Within r2SCAN+U, CaV2O6 (P312) is found to have a formation energy from the elements of -2.61 eV atom⁻¹. When CaV2O6 (C2/m) is measured, the formation enthalpy is -2329 kJ/mol, or -2.682 eV/atom (298 K, Kubaschewski's thermochemical tables).
Pd₅Te₄ (Pmm2, No. 25) was studied in r2SCAN meta-GGA, where its formation energy from the elements equals -0.28 eV atom⁻¹.
Within r2SCAN meta-GGA, Sc₃TeS (P2₁/m, No. 11) is found to have a formation energy from the elements of -1.31 eV atom⁻¹.
Within r2SCAN+rVV10, InAl2Sb3 (P-4m2) is found to have a formation energy from the elements of -0.22 eV atom⁻¹.